Computed values

Q: What does DFT-PBE give for a (110) slab of Cr (chromium) (Im-3m) (6.0 Å thick film) (remark: doubtful)?
A: The work function is 3.96 eV.
Experiment gives Cr (Im-3m) a work function of 4.5 eV.

Task: estimate the DFT-PBE result for HfZrN(010) surface (Cmmm) (7.7 Å thick film).
Answer: work function 3.31 eV